Simulation summary

The (110) surface of Si (H-terminated 9.7 Å slab) was studied in SCAN, where its EA equals 3.6 eV.

Experimentally, CdTe (cubic, F-43m) has an electron affinity of 4.4 eV. The (11$\bar{2}$0) surface of hexagonal CdTe (film 11.5 angstroms in thickness) was studied in HSE06@PBE, where its EA equals 3.6 eV.

The (11-20) surface of Al2CTe (R3m) (9.2 Å film) was studied in HSE06@PBE, where its EA equals 3.7 eV.

A sheet of HfSnSeS3 was studied in GGA-PBEsol, where its EA equals 6.3 eV.

In experiments on InSe (layered, R3m), the electron affinity is 4.45 eV (few layers). A two-dimensional crystal of InSe (R3m) (3L) was studied in rev-vdW-DF2, where its EA equals 4.9 eV.

The (100) surface of TiGeO$_{4}$ (Cmmm) (film 6.4 angstroms in thickness) was studied in GGA-PBEsol, where its EA equals 5.2 eV.

A two-dimensional crystal of CdH$_{2}$O$_{2}$ was studied in r²SCAN, where its EA equals 1.8 eV.

The (010) surface of Sn$_{2}$MgO$_{3}$ (P2$_{1}$/m) (film 4.0 angstroms in thickness) was studied in GGA-PBEsol, where its EA equals 2.5 eV.

Within LDA, the (0001) surface of beta-Ge$_{3}$N$_{4}$ (film 7.7 angstroms in thickness) is found to have an EA of 5.3 eV.

A two-dimensional crystal of MoS$_{2}$ was studied in LAK, where its EA equals 4.2 eV.

Experimentally, GaAs (F-43m) has an electron affinity of 4.07 eV (300 K). The (10-10) surface of wurtzite GaAs (P63mc) (17.5 Å film) was studied in PBE0@PBE, where its EA equals 3.7 eV.

Within LDA, a two-dimensional crystal of ordered Sn$_{0.5}$Ge$_{0.5}$S$_{0.5}$Se$_{0.5}$ (P2$_{1}$/m) (layer count 1) is found to have an EA of 4.3 eV.

Within HSE06@PBE, the (11$\bar{2}$0) surface of α-AlLiO$_{2}$ (film 7.1 angstroms in thickness) is found to have an EA of 2.1 eV.

Within PBE+D3, a (11-20) film of GaP (about 8 Å thick, with Sb for the outermost P) is found to have an EA of 3.5 eV.

The (010) surface of Ge$_{2}$BiSbTe$_{5}$ (Cm) (film 6.1 angstroms in thickness) was studied in r²SCAN, where its EA equals 3.8 eV.

Within vdW-DF-cx, a two-dimensional crystal of Ge$_{2}$BiSb$_{3}$Te$_{8}$ (Pm) (layer count 1) (remark: doubtful) is found to have an EA of 4.2 eV.

The (11$\bar{2}$0) surface of Ba$_{2}$Ag$_{2}$PBi (P$\bar{6}$m2) (film 9.4 angstroms in thickness) was studied in GGA-PBEsol, where its EA equals 3.1 eV.

Within LDA, the (0001) surface of hexagonal GeO$_{2}$ (film 5.7 angstroms in thickness) is found to have an EA of 6.7 eV.

In experiments on ZrO2 (phase not stated), the electron affinity is 2.07 eV. The (100) surface of rutile-type ZrO$_{2}$ (film 7.4 angstroms in thickness) was studied in r²SCAN, where its EA equals 3.8 eV.

Within GGA-PBEsol, the (11$\bar{2}$0) surface of Ga$_{3}$AsSb$_{2}$ (P3m1) (film 4.2 angstroms in thickness) is found to have an EA of 3.9 eV.

In experiments on Al2O3 (phase not stated), the electron affinity is 1.35 eV. Within r²SCAN, the (001) surface of θ-Al2O3 (C2/m) (22.0 Å film) is found to have an EA of 3.1 eV.

Within r²SCAN, a neutral Te-on-Se antisite in a sheet of SbInSeTe$_{2}$ (35-atom simulation cell) (remark: doubtful) is found to have an EA of 4.2 eV.

Within GGA-PBEsol, a 2D sheet of Al4InGaTe2Se4 (remark: doubtful) is found to have an EA of 3.9 eV.

Within GGA-PBEsol, the (11$\bar{2}$0) surface of ordered Sn$_{0.25}$Si$_{0.75}$ (P3m1) (H-terminated 8.0 Å slab) is found to have an EA of 3.3 eV.